Simulation summary

PBEsol+DMFT predicts that Co2PdFe9 in P4/mmm has a long-time d-shell moment in the paramagnet (maximum over sites) of 2.188 μB and a largest unscreened (instantaneous) d-shell local moment of 2.555 μB.

evGW0@r2SCAN gives C18H10Cl2O2S2 in P-1 (pressure: 1.5 GPa) a theoretical smallest direct gap of 2.924 eV. In the lab, C18H10Cl2O2S2 (P-1) at ambient pressure shows an optical gap of 2.08 eV (295 K, optical spectroscopy).

GGA-PBEsol gives MgCdZnHgSe4 in Pmm2 a mean atomic volume of 26.3 Å³/atom.

HSE06+D3 predicts that C4H16B5NO11 in P1 (+1.5% biaxial strain in the (001) plane, other dimensions held) has a theoretical band gap E_g of 7.21 eV.

rev-vdW-DF2 gives Ti2WS2Se4 in P3m1 a mean atomic volume of 21.1 Å³/atom.

OFR2 gives magnesium metagermanate in P2_1/m (pressure: 1 GPa) a hole conductivity effective mass (directional harmonic mean) of 3.377 m_0.

HSE predicts that Ir3PtAl4 in R-3m has a DOS within ~0.2 eV of E_F of 0.512 states/eV per atom.

r²SCAN gives Ti5Mg2 in C2/m (+2.25% [010] uniaxial strain) a mean atomic volume of 18.2 Å³/atom.

MACE-MPA-0 (machine-learned potential) predicts that TaNbInB in P-3m1 (same cell size and shape as TaNbInC) has an incompressibility of 177 GPa.

GGA-PBEsol predicts that molybdenum diarsenide in Cmc2_1 ((001)-plane biaxial strain: +2%) has a mean atomic volume of 17.1 Å³/atom. Measurements on unstrained MoAs2 (C2) find a volume of 16.77 Å³/atom (diffraction).

r²SCAN predicts that Mg6ZnAl in Amm2 has a mean atomic volume of 20.1 Å³/atom.

GGA-PBEsol predicts that CaTi2O4 in Cmcm (+1.5% shear strain between [100] and [001]) has a theoretical band gap E_g of 0.00 eV.

MACE-MPA-0 (machine-learned potential) predicts that SrMgLa2O5 in Immm has a mean atomic volume of 15.4 Å³/atom.

PBE0 predicts that Zn7HgSe7Te in P3m1 (+2% uniaxial strain along [0001], other dimensions held) has a theoretical band gap E_g of 1.61 eV.

GGA-PBEsol gives MnFe4Co2Pd in I4/mmm a mean atomic volume of 11.8 Å³/atom.

DD-RSH-CAM+SOC predicts that Al2B4SbPAs4 in Cm has a theoretical smallest direct gap of 0.888 eV.